DFT (PBEsol) run on ordered Sn0.25Si0.25Ge0.5 (P3m1, No. 156), neutral Li in an interstitial position (Li_{i}), 36-atom cell, from the pure elements finished: defect formation energy = -0.30 eV
r2SCAN meta-GGA run on Ag2Cu3Ni (C2/m, No. 12) finished: density of states within about 0.2 eV of the Fermi level = 0.418 states/eV per atom
DFT (PBE) run on GaInSeTe (P2/m, No. 10) finished: energy of formation = -0.30 eV per atom
r2SCAN meta-GGA run on CrB-type BNb (Cmcm, No. 63), (001) facet, 9.5 Å film finished: work function = 3.38 eV [measured: BNb (Cmcm): work function 3.58 eV (extrapolated to 0 K from linear high-temperature dependence)]
PET-MAD-S 1.6 (machine-learned potential) run on AsGa3Sb2 (P3m1, No. 156), (11-20) facet, 4.3 Å film finished: surface energy = 0.47 J/m²
DFT (PBEsol) run on arsenopyrite (AsFeS), (001) facet, 5.3 Å film (remark: doubtful) finished: surface energy = 1.22 J/m²
SevenNet-0 (machine-learned potential) run on HfO10Sc3YZr (Cm, No. 8) finished: bulk modulus = 149 GPa
HSE06 hybrid DFT run on CdI2-type NiO2, nanosheet, 1 layer finished: electron affinity = 6.83 eV
HSE06 hybrid DFT run on Cr2SSi2Te5, nanosheet (remark: doubtful) finished: electron affinity = 4.47 eV
DFT (PBEsol) run on Li3Mg2 (P3m1, No. 156), Li-site Cu (Cu_{Li}) (site 2 of 6), 1 in 24 finished: substitution energy = 0.53 eV
GLLB-SC run on ordered Hg0.5Zn0.5S (P3m1, No. 156) finished: computed band gap = 1.35 eV
DFT (PBE) run on ordered Ga0.5Al0.5 (R-3m, No. 166), (10-10) facet, 10.1 Å film finished: work function = 4.07 eV
DFT (PBE) run on Cs2FGaH5Li (Cm, No. 8) finished: volume = 18.2 Å³ per atom
DFT (PBEsol) run on GaInSSe, neutral Ga vacancy defect (Vac_{Ga}) in a sheet, 36-atom cell, from the pure elements finished: defect formation energy = 2.43 eV
r2SCAN+D3(BJ)-ATM+SOC run on NbS4Sb (P2/m, No. 10), nanosheet, 1 layer finished: work function = 5.68 eV
MACE-MPA-0 (machine-learned potential) run on GaIn2Sb3 (Imm2, No. 44) finished: energy of formation = -0.13 eV per atom
HSE06@PBE run on zinc-blende CdTe, (110) facet, 6.9 Å film finished: computed band gap = 2.24 eV [measured: bulk CdTe (sphalerite, F-43m): band gap 1.5 eV (at Γ)]
optB88-vdW run on HfPtS4 (P2/m), sheet, 2 layers (remark: doubtful: the cells may differ in a second way, such as a distortion that only some of them made, so their differences needn't come from the stated change) finished: hole mass (harmonic mean over directions) = 0.580 m_e
SevenNet-l3i5 (machine-learned potential) run on AgCs2F6Y (Fm-3m, No. 225), (110) facet, 6.6 Å film finished: surface energy = 0.22 J/m²
DFT (PBEsol) run on TiNiSi2 (Pmmn), (100) surface, 9.6 Å film finished: density of states within about 0.2 eV of the Fermi level = 0.581 states/eV per atom
r2SCAN+D3(BJ) run on HfZrSn4S8Se4 (P1), neutral S vacancy (site 8 of 8), 36-atom cell finished: mean outward shift of the defect site's first shell of neighbours = 0.021 Å, largest shift of a host atom = 0.678 Å
r2SCAN meta-GGA run on Pb6SSe3Te2 (Cm, No. 8) finished: energy of formation = -0.56 eV per atom
DFT (PBE) run on GeO2 (Pa-3) finished: computed band gap = 0.79 eV [measured: GeO2 (rutile, P42/mnm): band gap 4.6 eV (single crystal, spectroscopic ellipsometry)]
DFT (PBE) run on Mn3Ni6InGa2 (P-3m1) finished: bulk modulus = 148 GPa
PET-MAD-S 1.6 (machine-learned potential) run on TiPtSi2 (Pmn21) finished: lowest optical phonon at the zone centre (negative if imaginary) = 96.05 cm⁻¹
PBE+D4 run on ordered InSe0.5S0.5 (P3m1, No. 156), nanosheet, 4 layers (remark: doubtful) finished: ionization potential = 5.48 eV
DFT (PBEsol) run on AlGaInSb3 (P3m1, No. 156), neutral In vacancy defect (Vac_{In}), 24-atom cell finished: mean outward shift of the defect site's first shell of neighbours = -0.464 Å, largest shift of a host atom = 0.502 Å
DFT (PBE) run on KNbSe2 (P63/mmc, No. 194), Se-site Br (Br_{Se}), under -2% of biaxial strain in the (0001) plane, 1 in 16 finished: lattice constant a = 3.553 Å, lattice constant c = 16.66 Å, mean distance from the doped site to its 3 nearest neighbours = 2.735 Å, change in volume per atom = 0.908 %
PET-OMat-S (machine-learned potential) run on AlB2N3 (P3m1, No. 156) finished: volume = 7.5 Å³ per atom
DFT (PBE) run on ordered MgTe0.25Se0.75 (P-43m, No. 215) finished: volume = 28.7 Å³ per atom
DFT (PBE) run on Pb2Si (Imm2, No. 44), (010) facet, 13.9 Å film (remark: doubtful: the cells may differ in a second way, such as a distortion that only some of them made, so their differences needn't come from the stated change) finished: mean distance to the nearest neighbour = 2.748 Å, distance between the film's outermost nuclei = 9.478 Å, shortest distance between two atoms = 2.422 Å
DFT-LDA run on Al2InMgSi2 (Pmn21, No. 31), (100) facet, 7.9 Å film finished: work function = 4.33 eV